Computed values

Formula & Symmetry & Case & Method & Largest local spin magnetic moment μ$_{spin}$ [μ_B] & experiment \\
\hline
rhombohedral CrSiTe$_{3}$ & R$\bar{3}$, No. 148 & uniaxially strained by +0.8% along [1$\bar{1}$00] & DFT (LDA) & 3.520 & unstrained CrSiTe3 (rhombohedral van der Waals layered, R-3): ordered moment = 2.8 μB (single crystal, for Cr, 2 K, isothermal magnetization) \\
orthorhombic VSnO$_{4}$ & Cmmm, No. 65 & - & DFT-r2SCAN & 0.884 & - \\